1. SrTa2O6 (Pnma), on the r2SCAN structure: an optimally tuned hybrid with spin-orbit coupling computed Eg^dir 5.45 eV; vs lab value: band gap = 4.4 eV (orthorhombic)
2. Ba4B11O20F (No. 36): MS2 formation enthalpy -2.76 eV atom⁻¹
3. PbO (No. 129): revPBE (remark: it relaxed far from the starting structure) εs 9.2; vs lab value: static permittivity = 25.9 (tetragonal)
4. MnSiO3 clinopyroxene: r²SCANh Mn spin magnetic moment ms 4.22 μ_B
5. spinel ZnFe2O4 (Fd-3m): PBE0 elastic stiffness coefficient c33 261 GPa, elastic stiffness coefficient c44 101 GPa, elastic stiffness coefficient c66 101 GPa; vs lab value: C44 = 75.9 GPa (single crystal, 0 K, ultrasound velocity)
6. rutile (TiO2): vdW-DF2 shear modulus of a randomly oriented polycrystal 106 GPa, orientation-averaged Young's modulus 269 GPa, orientation-averaged Poisson's ratio 0.270, elastic stiffness coefficient c11 247 GPa, elastic stiffness coefficient c12 159 GPa, elastic stiffness coefficient c13 135 GPa; vs lab value: shear modulus = 110 GPa (rutile, 298 K), Young's modulus = 282 GPa (rutile, polycrystal, 298 K), Poisson's ratio = 0.29 (rutile, isotropic polycrystalline average), C11 = 273 GPa (rutile, single crystal, 293 K), C12 = 176 GPa (rutile, single crystal, 293 K), C13 = 147 GPa (single crystal, 300 K)
7. zircon-type CrYO4: PBE0 volume per atom 13.1 Å³/atom; vs lab value: volume = 13.17 Å³/atom (diffraction)
8. defect chalcopyrite In2ZnTe4: r²SCAN+rVV10 length of lattice vector a 6.157 angstrom, c-axis lattice parameter 12.335 angstrom; vs lab value: a = 6.122, c = 12.24 Å (defect chalcopyrite, 298 K)
9. auricupride (AuCu3): r²SCAN+D3 formation enthalpy -0.04 eV atom⁻¹; vs lab value: formation enthalpy = -26.8 kJ/mol (L12)
10. CaZn2N2 (P-3m1): rev-vdW-DF2 computed band gap 0.76 eV; vs lab value: band gap = 1.92 eV (trigonal, isostructural to CaMg2N2, ceramic, 300 K, photoluminescence)
11. ScF3 (No. 221): vdW-DF3-opt2 formation enthalpy -4.09 eV atom⁻¹; vs lab value: formation enthalpy = -1658 kJ/mol (298 K)
12. wolframite-type WMgO4: r²SCAN+rVV10 E_coh 6.30 eV atom⁻¹
13. chalcopyrite InCuTe2: r²SCAN+D4 length of lattice vector a 6.207 angstrom, c-axis lattice parameter 12.432 angstrom; vs lab value: a = 6.179, c = 12.365 Å (chalcopyrite, 298 K)
14. xenotime HoPO4: r²SCAN+D3 shear modulus of a randomly oriented polycrystal 71.4 GPa, orientation-averaged Young's modulus 187 GPa, orientation-averaged Poisson's ratio 0.310, elastic stiffness coefficient c11 311 GPa, elastic stiffness coefficient c12 33.5 GPa, elastic stiffness coefficient c13 106 GPa; vs lab value: Young's modulus = 170 GPa (polycrystal, 98% dense), Poisson's ratio = 0.299 (polycrystal, 98% dense)
15. α-SrSiO3 (No. 15): B3LYP formation enthalpy -3.28 eV atom⁻¹; vs lab value: formation enthalpy = -1633.9 kJ/mol (298 K)
16. AgYbGe (No. 189): RPBE Yb spin magnetic moment ms 0.00 μ_B; vs lab value: ordered moment = 1.62 μB (for Yb, neutron diffraction)